SrAlGaTe4 (I222, No. 23) by DFT-r2SCAN → total (electronic + ionic) dielectric constant 12
LiNbO3-type lithium tantalate, -1.5% uniaxial deformation along [0001] by MS1 → strain energy 1.966 meV atom⁻¹, uniaxial normal stress (compression negative) -3.637 GPa
Sc2Ga3N5 (Imm2) by DFT-PBEsol (remark: doubtful) → hole eff. mass (directional harmonic avg.) 0.750 m_e
SrYAuSTe2 (Cmcm, No. 63) by DFT-PBEsol (remark: doubtful) → total (electronic + ionic) dielectric constant 20
MgZnO2 (R-3m, No. 166) by RPA@r2SCAN → heat of formation -2.3 eV atom⁻¹
InYSn2 (P4/mmm, No. 123) by DFT-r2SCAN → mass density 7.190 g/cm^3, mean nearest-neighbour (NN) spacing 3.294 Å, a 4.695 Å, c-axis lattice parameter 4.622 Å, In-site bond length averaged over the 12 nearest neighbours 3.303 Å
GaSb (C2/m) by DFT (LDA) → density of electronic states g(E) within roughly 0.4 eV on either side of the Fermi level 0.061 states/eV per atom
In4Bi (P-3m1) by DFT-PBEsol → heat of formation 0.0 eV atom⁻¹
Ba5SrB2P2O6 (P-6m2) by r2SCAN+D3(BJ) → mean clamped-ion dielectric constant 4.624, direction-averaged n(0) 2.150, ne − no -0.057
TiGe2O6 (P-31m, No. 162) by DFT (LDA) → compression modulus 248 GPa
AlRh (I4_1/amd, No. 141) by HISS → calculated electronic band gap 0.0 eV
Ti2GaAl3 (R-3m, No. 166) by DFT-r2SCAN → softest optical mode frequency at q = 0 (negative if unstable) 89.19 cm^-1
In4Ga2P3Sb3 (Pmm2, No. 25) by DFT-r2SCAN → heat of formation -0.3 eV atom⁻¹
Be2Cd2S3Te (R3m, No. 160) by revTPSS (remark: doubtful: it includes the strain energy of another functional's geometry) → heat of formation -0.5 eV atom⁻¹
Hf4RuCo (I422, No. 97) by DFT-PBEsol → heat of formation -0.3 eV atom⁻¹
Hf2SSe2Te (P3m1, No. 156) by DFT-r2SCAN (remark: doubtful: it includes the strain energy of another functional's geometry) → heat of formation -1.5 eV atom⁻¹
SrMnGe (P4/nmm, No. 129) by optB88-vdW → density of electronic states g(E) within roughly 0.4 eV on either side of the Fermi level 0.734 states/eV per atom, spin polarization near the Fermi level -25.09 %, maximum local spin moment 2.213 Bohr magnetons [experiment: ordered moment = 3.29 μB (for Mn, at a low temperature, by neutron diffraction)]
Hg4SSe2Te (P4/mmm, No. 123) by PET-OMat-S (machine-learned potential) → elastic constant C44 16.33 GPa, Poisson's ratio from the Hill-averaged bulk and shear moduli 0.335, polycrystalline longitudinal elastic wave velocity vl 2.783 km/s, polycrystalline transverse sound velocity 1.387 km/s, Debye temperature ΘD from the average sound velocity 157.8 K
Au4Al3 (Immm, No. 71), at the lattice parameters of Pd4Al3 by PET-OMat-S (machine-learned potential) (remark: without LO-TO splitting) → maximum zone-center phonon frequency (no LO-TO splitting) 356 cm^-1
Cd3Hg2S5 (R3m, No. 160), -1% uniaxial deformation along [0001] by MS0 → V/N 26 A^3/atom
orthorhombic SiS2 (Ibam), -1% uniaxial strain along [100] by r2SCAN+D3(BJ) → calculated direct gap Eg,dir 3.525 eV
BaCuGe2 (R-3m, No. 166) by DFT-PBEsol (remark: without LO-TO splitting) → maximum zone-center phonon frequency (no LO-TO splitting) 200 cm^-1
InGa2AlO6 (P1, No. 1) by DFT-r2SCAN → effective mass of electrons 0.27 m_e
MoCu (P6_3/mmc, No. 194) by HISS → calculated electronic band gap 0.0 eV
InGaAlSb2As (Cc, No. 9) by DFT-r2SCAN → V/N 29 A^3/atom
V (vanadium) (Im-3m, No. 229), -1.5% uniaxial deformation along [111] by DFT (LDA) → ρλ along the c-axis 3.415 10⁻¹⁶ Ω m²
ScHBr2 (P63/mmc) by DFT (LDA) → calculated direct gap Eg,dir 2.481 eV
HgBe3S2Se2 (Pmm2), +0.8% biaxial strain in the (001) plane by DFT-r2SCAN → V/N 18 A^3/atom
In5GaAs6 (P-4m2, No. 115), at the lattice parameters of In5GaP6 by SCAN+rVV10 → calculated direct gap Eg,dir 0.544 eV
YInO3 (yttrium indium oxide) (Pnma, No. 62), at p = 6 GPa by r2SCAN+D3(BJ)-ATM → total (electronic + ionic) dielectric constant 31 [experiment: YInO3 (P63cm) at ambient pressure: static permittivity = 10 (295 K, impedance spectroscopy)]
Zr2Co2Zn (C2/m, No. 12) by AM05 → density of electronic states g(E) within roughly 0.4 eV on either side of the Fermi level 0.917 states/eV per atom
NiPtAl2 (P4/mmm, No. 123), [001] axis strained by +1.6%, remaining dimensions unchanged by DFT-HSE06 (remark: without LO-TO splitting) → maximum zone-center phonon frequency (no LO-TO splitting) 331 cm^-1